[r²SCAN] Fe3RhN (P4/mmm): magnetic moment per atom = 2.16 μB/atom; vs measured: Fe3RhN (Pm-3m): net moment 1.66 μB/atom (from the saturation magnetisation)
[r2SCAN+U] Na2UTcO6 (P21/c): magnetic moment per atom = 0.00 μB/atom